{"compound": "CaMgSe2", "space_group": "P4/mmm", "method": "DFT-LDA", "calculated smallest direct gap [eV]": 1.427}
{"compound": "InGa5AlAs7", "space_group": "R3m", "method": "hybrid DFT (HSE06)", "enthalpy of formation [eV/atom]": -0.46}
{"compound": "SrAuZn2Ge", "space_group": "I4mm", "system": "lattice fixed to that of CaAuZn2Ge", "method": "hybrid DFT (HSE06)", "average DOS within approximately ±0.2 eV of the Fermi level [states/eV per atom]": 0.257}
{"compound": "MgHfGa2", "space_group": "P4/mmm", "method": "MACE-MPA-0 (machine-learned potential)", "volume per atom [Å^3/atom]": 17.9}
{"compound": "β-Ga2Se3", "space_group": "Cc", "system": "-0.8% equibiaxial strain in (001)", "measured": "unstrained Ga2Se3 (Cc): volume 24.56 Å³/atom (diffraction)", "method": "DFT (PBEsol)", "volume per atom [Å^3/atom]": 24.0}
{"compound": "Co9Ni2Ir", "space_group": "P-62m", "method": "hybrid DFT (HSE06)", "remark": "doubtful: the run may have ended in a false, metastable or unconverged electronic or spin state", "enthalpy of formation [eV/atom]": -0.04}
{"compound": "CaYSn2", "space_group": "P4/mmm", "method": "hybrid DFT (HSE06)", "calculated band gap Eg [eV]": 0.00}
{"compound": "Fe3Ge", "space_group": "Pm-3m", "measured": "ordered moment 2.2 μB (for Fe, by magnetisation measurements)", "method": "DFT (PBEsol)", "average DOS within approximately ±0.2 eV of the Fermi level [states/eV per atom]": 0.766, "avg. Fermi velocity vF [10⁵ m/s]": 2.337, "spin polarization P close to the Fermi level [%]": -65.12, "highest spin magnetic moment among all atomic sites [Bohr magnetons]": 2.111}
{"compound": "Al3NPAs", "space_group": "P3m1", "system": "-0.5% equibiaxial strain in (11-20)", "method": "DFT (r2SCAN)", "(11-20) out-of-plane strain [%]": 0.476}
{"compound": "Sc2CuIn", "space_group": "P4/mmm", "system": "1 GPa", "method": "HSE03", "average DOS within approximately ±0.2 eV of the Fermi level [states/eV per atom]": 0.537, "avg. Fermi velocity vF [10⁵ m/s]": 4.362}
{"compound": "AgAlGeSeS3", "space_group": "P1", "method": "WC", "ΔH_mix relative to AgAlGeSe4 (I-4) and AgAlGeS4 (I-4) [meV atom⁻¹]": 1.980}
{"compound": "OsPdAs", "space_group": "F-43m", "method": "hybrid DFT (HSE06)", "calculated band gap Eg [eV]": 0.00}
{"compound": "Zr3C2", "space_group": "P-3m1", "method": "vdW-DF3-opt2", "volume per atom [Å^3/atom]": 15.5}
{"compound": "Cs3La3TeS5", "space_group": "Cm", "method": "MACE-MPA-0 (machine-learned potential)", "volume per atom [Å^3/atom]": 35.2}
{"compound": "Sc2HfO", "space_group": "P6_3/mmc", "method": "DFT (PBEsol)", "remark": "without LO-TO splitting", "highest optical phonon frequency at Γ [1/cm]": 387}
{"compound": "NaLi3Sr2O4", "space_group": "Cm", "method": "DFT (PBEsol)", "volume per atom [Å^3/atom]": 12.8}